formula & space group & case & method & remark & result & experiment \\
\hline
HfSnGe2O8 & C2/m, No. 12 & - & AM05 & - & directionally averaged hole effective mass (harmonic mean) 1.515 mₑ & - \\
Li4NCl & R-3m, No. 166 & biaxial ε_∥ = -1%, (0001) plane & DFT (PBEsol) & - & cell length a 3.576 angstrom; cell length c 19.71 angstrom; ρ 1.763 g/cc; average nearest-neighbour interatomic distance 2.059 angstrom; shortest bond length from N to its first coordination sphere 1.905 angstrom; distance from nitrogen to the furthest atom in its first coordination sphere 2.079 angstrom & unstrained Li4NCl (R-3m): a = 3.661, c = 19.743 Å (powder X-ray diffraction) \\
Ta2WB4 & Immm, No. 71 & - & DFT (PBEsol) & - & cell volume per atom 10.0 A^3/atom & - \\
Hf2TaS3Te3 & P3m1 & - & r²SCAN+rVV10 & without LO-TO splitting & highest optical phonon frequency at Γ 318 cm^-1 & - \\
Pb4Cd2S3Se3 & C2/m & +0.75% uniaxial strain along [010] & HSE06 hybrid DFT & - & distance from lead to the furthest atom in its first coordination sphere 3.127 angstrom; mean transverse strain ε_trans -0.222 % & - \\
TaMoRu2Au2 & Amm2, No. 38 & - & MACE-MPA-0 (machine-learned potential) & - & cell volume per atom 16.1 A^3/atom & - \\
Sr2MgZn & P4mm, No. 99 & - & HSE06 hybrid DFT & - & calculated band-gap energy 0.00 eV & - \\
NaLiIn2Te4 & I-4, No. 82 & - & r2SCAN meta-GGA & - & directionally averaged hole effective mass (harmonic mean) 0.463 mₑ & - \\
Sc4CN & P2/m, No. 10 & - & HSE06 hybrid DFT & - & cell volume per atom 16.8 A^3/atom & - \\
Ag2CdGeSe2Te2 & C2, No. 5 & -0.5% uniaxial strain parallel to [010] & PET-MAD-S 1.6 (machine-learned potential) & - & cell volume per atom 29.2 A^3/atom & - \\
ceria (CeO2) & Fm-3m & - & DFT (PBEsol) & without LO-TO splitting & highest optical phonon frequency at Γ 435 cm^-1 & highest zone-centre phonon 465 cm⁻¹ (fluorite) \\
cubic double perovskite Sr2AlNbO6 & - & +1.6% uniaxial strain parallel to [110] & DD-PBE0 & - & calculated band-gap energy 5.08 eV & - \\
Ba3NF3 & P21/m, No. 11 & - & r2SCAN meta-GGA & - & conduction-band effective mass 0.70 mₑ & - \\
NaRhSSe & R3m, No. 160 & - & DFT (PBEsol) & - & directionally averaged hole effective mass (harmonic mean) 1.511 mₑ; Hill-averaged shear modulus G_H 23.30 GPa; Hill Young's modulus E_H 62.25 GPa; elastic modulus C11 128.9 GPa; elastic modulus C12 48.67 GPa & - \\
TiMoCN & I-4m2, No. 119 & - & vdW-DF3-opt1 & - & cell volume per atom 9.9 A^3/atom & - \\
Hf2ZrCN2 & I4/mmm, No. 139 & - & r2SCAN meta-GGA & - & ΔE_f -1.68 eV atom⁻¹ & - \\